Simulation summary

A (100) film of Sr2RhCuO6 (about 10 Å thick, with N for the outermost O) was studied in r²SCAN, where its N(E) within ~0.2 eV of EF equals 0.157 states/eV per atom, its spin polarization ratio near the Fermi energy equals -94.40 % and its maximum local spin moment equals 1.369 μ_B.
Within HISS, the (010) face of Cu1 Ga1 Zn3 (Cmcm, orthorhombic) (5.7 Å thick layer) (remark: doubtful) is found to have a N(E) within ~0.2 eV of EF of 0.208 states/eV per atom.
Within HSE06, the (11-20) face of Cu1 Ge2 La2 Ni1 (P-6m2, hexagonal) (8.3 Å thick layer) is found to have a N(E) within ~0.2 eV of EF of 0.671 states/eV per atom.
A (110) film of TiTaMn (about 11 Å thick) was studied in HSE06, where its N(E) within ~0.2 eV of EF equals 0.540 states/eV per atom.
A (10-11) film of VSn (about 8 Å thick, with Ge for the outermost Sn) was studied in PBEsol, where its N(E) within ~0.2 eV of EF equals 0.769 states/eV per atom, its spin polarization ratio near the Fermi energy equals -2.71 % and its maximum local spin moment equals 0.648 μ_B.
The (11-20) face of Cu1 Ga2 Ni3 Zr2 (P3m1, trigonal) (6.1 Å thick layer) was studied in r²SCAN, where its N(E) within ~0.2 eV of EF equals 0.818 states/eV per atom.
Within vdW-DF-cx, a 2D sheet of As2 C1 V2 (R-3m, rhombohedral) (thickness 1 layer) is found to have a N(E) within ~0.2 eV of EF of 0.699 states/eV per atom.
Within PBEsol, the (10-10) face of Ag2 Pt3 (P-3m1, trigonal) (9.5 Å thick layer) is found to have a N(E) within ~0.2 eV of EF of 0.854 states/eV per atom.
Cu1 Mo1 (P4/mmm, tetragonal) was studied in r2SCAN+rVV10, where its N(E) within ~0.2 eV of EF equals 0.671 states/eV per atom and its ⟨vF⟩ equals 5.853 10⁵ m/s.
When CrB2 (P6/mmm) is measured, the ordered moment is 0.5 μB (for Cr, in a cycloidal order, by neutron scattering, on a very thin sample). AlB2-type CrB2 was studied in TM, where its N(E) within ~0.2 eV of EF equals 0.657 states/eV per atom, its ⟨vF⟩ equals 3.186 10⁵ m/s, its spin polarization ratio near the Fermi energy equals 47.71 % and its maximum local spin moment equals 1.404 μ_B.
Within BLYP, a (110) surface slab of Sn (approximately 8 Å thick, with Ge on the outermost Sn sites) (remark: doubtful) is found to have a N(E) within ~0.2 eV of EF of 0.501 states/eV per atom.
The (11-20) surface of Sc4Au2CuGa (R-3m) (11.7 Å film) was studied in r2SCAN+SOC, where its N(E) within ~0.2 eV of EF equals 0.725 states/eV per atom.
Within r²SCAN, the (100) face of Au7 Ca3 Pd2 (C2/m, monoclinic) (4.5 Å thick layer) (remark: doubtful) is found to have a N(E) within ~0.2 eV of EF of 0.419 states/eV per atom.
Within r2SCAN+SOC, the (100) surface of Ag5Cu4 (Fmm2) (7.8 Å film) (remark: doubtful) is found to have a N(E) within ~0.2 eV of EF of 0.329 states/eV per atom.
The (101) face of Mo5 Nb4 Ti1 (P4/mmm, tetragonal) (12.5 Å thick layer) was studied in BEEF-vdW, where its N(E) within ~0.2 eV of EF equals 0.912 states/eV per atom.
Ag2 Al1 Cu4 (R3m, rhombohedral) was studied in r2SCAN+D3(BJ)-ATM, where its N(E) within ~0.2 eV of EF equals 0.287 states/eV per atom.
Within HSEsol+SOC, the (010) face of Ge1 Zr1 (Cmcm, orthorhombic) (5.0 Å thick layer) is found to have a N(E) within ~0.2 eV of EF of 0.371 states/eV per atom.
Within HSE06, Ga1 In5 Mg4 (P4/mmm, tetragonal) is found to have a N(E) within ~0.2 eV of EF of 0.334 states/eV per atom.
Within PBEsol, the (110) face of C1 Hf4 N3 (P4/mmm, tetragonal) (11.3 Å thick layer) is found to have a N(E) within ~0.2 eV of EF of 0.279 states/eV per atom.
Ge2 Ni3 (R-3m, rhombohedral) was studied in PBEsol, where its N(E) within ~0.2 eV of EF equals 0.582 states/eV per atom, its modulus of rigidity (Hill average) equals 74.29 GPa, its E_VRH equals 193.8 GPa, its C11 equals 288.5 GPa, its C12 equals 137.4 GPa and its C13 equals 95.04 GPa.
Within WC, a (0001) film of Ag3Cu (about 9 Å thick, with Au for the outermost Ag) is found to have a N(E) within ~0.2 eV of EF of 0.234 states/eV per atom.
The (001) face of Mg2 Rh1 Sr1 (Cmcm, orthorhombic) (4.0 Å thick layer) was studied in HSE06, where its N(E) within ~0.2 eV of EF equals 0.389 states/eV per atom.
Within r²SCAN, the (101) surface of Ti5AlSb2 (I4/mcm) (6.9 Å film) is found to have a N(E) within ~0.2 eV of EF of 1.146 states/eV per atom.
Within mTASK, the (10-10) face of Ga1 Ni4 Sb1 Zr2 (P-3m1, trigonal) (7.1 Å thick layer) is found to have a N(E) within ~0.2 eV of EF of 0.682 states/eV per atom.
The (100) face of B1 N1 Zr2 (Cmcm, orthorhombic) (8.3 Å thick layer) was studied in PBEsol, where its N(E) within ~0.2 eV of EF equals 0.533 states/eV per atom.
Ba2FeBiO6 (Fm-3m) was studied in HSE06 (remark: not the ground state), where its N(E) within ~0.2 eV of EF equals 0.105 states/eV per atom, its spin polarization ratio near the Fermi energy equals 59.25 % and its maximum local spin moment equals 3.288 μ_B.
The (010) surface of Sc6As5Se (C2/m) (17.2 Å film) was studied in r2SCAN-L, where its N(E) within ~0.2 eV of EF equals 0.304 states/eV per atom.
Within r²SCAN, the (010) surface of Fe2Pt3 (Fdd2) (6.5 Å film) is found to have a N(E) within ~0.2 eV of EF of 0.634 states/eV per atom, a spin polarization ratio near the Fermi energy of -41.68 % and a maximum local spin moment of 3.370 μ_B.
Al3 Si2 Y2 (C2/m, monoclinic) was studied in PBEsol, where its N(E) within ~0.2 eV of EF equals 0.294 states/eV per atom.
Within PBEsol, the (001) surface of Ru2Ni (Cmcm) (6.3 Å film) is found to have a N(E) within ~0.2 eV of EF of 1.289 states/eV per atom.
The (110) face of Al1 Mn1 (Pm-3m, cubic) (14.4 Å thick layer) was studied in r2SCAN+rVV10, where its N(E) within ~0.2 eV of EF equals 0.470 states/eV per atom, its spin polarization ratio near the Fermi energy equals -39.02 % and its maximum local spin moment equals 3.891 μ_B.
Within r²SCAN, As2 N1 Ni2 Sr2 (C2/m, monoclinic) is found to have a N(E) within ~0.2 eV of EF of 0.575 states/eV per atom.